{"compound": "V3B2", "space_group": "P4/mbm", "method": "LDA", "enthalpy of formation [eV/atom]": -0.77, "experiment": "formation enthalpy = -303.76 kJ/mol, or -0.62965 eV/atom (298 K)"}
{"compound": "SrHfNb2O8", "space_group": "C2/m", "method": "r2SCAN", "enthalpy of formation [eV/atom]": -3.16}
{"compound": "TiSi2C3", "space_group": "#44", "method": "HSE06", "enthalpy of formation [eV/atom]": -0.18}
{"compound": "RbAgH3", "space_group": "#139", "method": "r2SCAN", "enthalpy of formation [eV/atom]": -0.03}
{"compound": "PtAl4Sn", "space_group": "#123", "method": "mBEEF", "enthalpy of formation [eV/atom]": -0.45}
{"compound": "ScSbO4", "space_group": "#65", "method": "r2SCAN", "enthalpy of formation [eV/atom]": -2.56}
{"compound": "RbMgSb", "space_group": "#129", "method": "r2SCAN", "enthalpy of formation [eV/atom]": -0.73}
{"compound": "RbZnBiF6", "space_group": "P312", "method": "r²SCAN+D3(BJ)", "remark": "doubtful: it includes the strain energy of another functional's geometry", "enthalpy of formation [eV/atom]": -2.65}
{"compound": "TaNbRu", "space_group": "#107", "method": "PET-MAD-S 1.6 (machine-learned potential)", "enthalpy of formation [eV/atom]": -0.28}
{"compound": "Cu2ZnSnSe4", "space_group": "#121", "method": "LDA", "remark": "doubtful: it includes the strain energy of another functional's geometry", "enthalpy of formation [eV/atom]": -0.35, "experiment": "Cu2ZnSnSe4 (I-4): formation enthalpy = -392 kJ/mol (calorimetry of direct synthesis from the elements)"}
{"compound": "TiPdCuIn", "space_group": "#216", "method": "OFR2", "enthalpy of formation [eV/atom]": -0.39}
{"compound": "AlB2P2Sb", "space_group": "#156", "method": "LDA", "enthalpy of formation [eV/atom]": -0.02}
{"compound": "Ag2SnSb", "space_group": "#166", "method": "WC", "remark": "doubtful: it includes the strain energy of another functional's geometry", "enthalpy of formation [eV/atom]": 0.13}
{"compound": "Na2CdSbH", "space_group": "#123", "method": "PBEsol", "enthalpy of formation [eV/atom]": -0.19}
{"compound": "A15 V3Au", "method": "LDA", "enthalpy of formation [eV/atom]": -0.09}
{"compound": "Mg2CdZnSe3S", "space_group": "Amm2", "method": "HSE06", "enthalpy of formation [eV/atom]": -1.12}